Calculated properties

BiSbSe₃ [Cc], ε_biax = +2% in the (100) plane by DFT-r2SCAN => harmonic mean of the directional hole effective masses 0.826 m_e, E(ε) − E(0) 2.690 meV per atom, direction-averaged in-plane stress σip (positive for tension) 0.710 GPa
CsCl-type LiAu [Pm-3m] by PBE+D3(BJ) => density of states within about 0.2 eV of the Fermi energy 0.255 states/eV per atom, mean magnitude of the group velocity on the Fermi surface 10.85 10⁵ m/s, modulus of rigidity (Hill average) 15.53 GPa, Hill Young's modulus EH 43.50 GPa, C11 74.11 GPa, C12 72.45 GPa
BiSb3Te6, sheet, +1% biaxial strain in its plane by HSE06@PBE (remark: doubtful: the k-points may have missed a band edge, or a crossing of bands) => ionization energy 5.26 eV
aluminium nitride (AlN) [Fm3̄m], (111) biaxial strain, ε∥ = +1.6%, ε⊥ = 0 by DFT-r2SCAN => average nearest-neighbour interatomic distance 2.038 Å, shortest Al nearest-neighbour distance 2.038 Å, distance from aluminum to the furthest atom in its first coordination sphere 2.038 Å
InAlO3 [Pm-3m], at 2 GPa by LDA (VWN) => density of states within about 0.2 eV of the Fermi energy 0.271 states/eV per atom
MnSiCO [Cm], ε_biax = +1.5% in the (001) plane by DFT-PBE => cell volume per atom 11.6 Å^3/atom
Cu2NiSn [Fm-3m] by DFT-r2SCAN => unit-cell edge length a 6.005 Å, theoretical density 9.338 g/cm³, average nearest-neighbour interatomic distance 2.600 Å [experiment: a = 5.92 Å (Cu2AlMn type (L21))]
RbLaHf₂O₆ [P4/mmm] by PBE0 => calculated bandgap 5.58 eV
manganomanganic oxide (Mn₃O₄) [Fdd2], uniaxial strain ε = -0.8% along [001] by DFT-PBEsol => distance from manganese to the furthest atom in its first coordination sphere 1.990 Å, mean transverse strain ε_trans 0.324 %
WMoO6 [P4/nmm] by DFT-r2SCAN => harmonic mean of the directional hole effective masses 1.564 m_e
Li₂AgAl [Fm3̄m] by vdW-DF2 => lowest zone-center optical phonon frequency (negative if imaginary) 123.1 cm-1
δ-tungsten mononitride, P = 4 GPa by DFT-PBEsol => cell volume per atom 10.0 Å^3/atom [experiment: WN (P-6m2) at ambient pressure: volume 10.23 Å³/atom (diffraction)]
ordered Mg₀.₇₅Zn₀.₂₅O [Pm3̄m], uniaxial strain ε = +2.4% along [111] by DFT-PBEsol => static dielectric constant ε0 13.6
In3GaO6 [R3] by PET-OMat-S (machine-learned potential) => cell volume per atom 12.4 Å^3/atom
red copper oxide (Cu₂O) [Pn3̄m], uniaxial strain ε = +3% along [111] by MACE-MPA-0+D3(BJ) (machine-learned potential) => cell volume per atom 12.8 Å^3/atom [experiment: unstrained Cu2O (Pn-3m): volume 12.97 Å³/atom (diffraction)]
ordered TiSi₀.₇₅Ge₀.₂₅ [P2/m], ε_biax = +1% in the (100) plane by DFT-r2SCAN => density of states within about 0.2 eV of the Fermi energy 0.487 states/eV per atom, E(ε) − E(0) 2.188 meV per atom, direction-averaged in-plane stress σip (positive for tension) 2.374 GPa